PBEsol predicts that Nb2TiO6 in P-3m1 has a highest spin magnetic moment among all atomic sites of 0.489 μ_B.
r²SCAN gives monoclinic MgVF₅ in No. 15 a highest spin magnetic moment among all atomic sites of 1.870 μ_B.
r²SCAN gives trigonal EuAl₂Si₂ in No. 164 (+1.5% uniaxial strain parallel to [0001]) a highest spin magnetic moment among all atomic sites of 6.471 μ_B.
HSE06 gives tetragonal Ba₂MnFeO₆ in No. 123 ((001)-plane biaxial strain: +3%) a highest spin magnetic moment among all atomic sites of 3.456 μ_B.
r²SCAN predicts that monoclinic Sr₂MnTeO₆ in No. 12 has a highest spin magnetic moment among all atomic sites of 4.453 μ_B.
rev-vdW-DF2 gives MoVSe4 in P-6m2 (-1.5% biaxial strain in the (0001) plane) a highest spin magnetic moment among all atomic sites of 0.732 μ_B, a total energy per atom referenced to zero strain of 5.924 meV/atom and a ⟨σ∥⟩ (tension positive) of -3.159 GPa.
HSEsol predicts that trigonal Eu₃O₂S in No. 164 has a highest spin magnetic moment among all atomic sites of 6.708 μ_B.
PBEsol+U predicts that tetragonal TlKMnF₄ in No. 107 has a highest spin magnetic moment among all atomic sites of 4.531 μ_B and a mh* (harmonic average over directions) of 1.108 m0.
PBE gives tetragonal Sc₅FeSb₉ in No. 85 a highest spin magnetic moment among all atomic sites of 2.130 μ_B.
r²SCAN gives orthorhombic Tl₂CoCrF₇ in No. 74 a highest spin magnetic moment among all atomic sites of 2.880 μ_B.
PBEsol gives CuAlCr4S8 in F-43m (at 3 GPa) a highest spin magnetic moment among all atomic sites of 3.258 μ_B. When CuAlCr4S8 (F-43m) at ambient pressure is measured, the ordered moment is 2.2 μB (for Cr, 2 K, powder neutron diffraction).
r²SCAN gives tetragonal NaSrV₂O₆ in No. 123 a highest spin magnetic moment among all atomic sites of 0.560 μ_B.
LAK gives monoclinic H₂MnO₂ in No. 12 (-1% uniaxial strain parallel to [100]) a highest spin magnetic moment among all atomic sites of 4.555 μ_B. In the lab, unstrained H2MnO2 (P-3m1) shows an ordered moment of 4.95 μB (for Mn, at a low temperature).
PBEsol predicts that Sr2GaMnO5F in Pmmm (+1.5% shear strain between [100] and [001]) (remark: not the ground state) has a highest spin magnetic moment among all atomic sites of 2.327 μ_B, a total energy per atom referenced to zero strain of 0.914 meV/atom and a shear component of the stress tensor of 1.734 GPa.
PBE+U predicts that a sheet of VS₂ (ε_biax = +1% in plane) has a highest spin magnetic moment among all atomic sites of 1.114 μ_B.
PBE+U gives cubic Sr₂CrAsO₆ in No. 225 a highest spin magnetic moment among all atomic sites of 2.850 μ_B.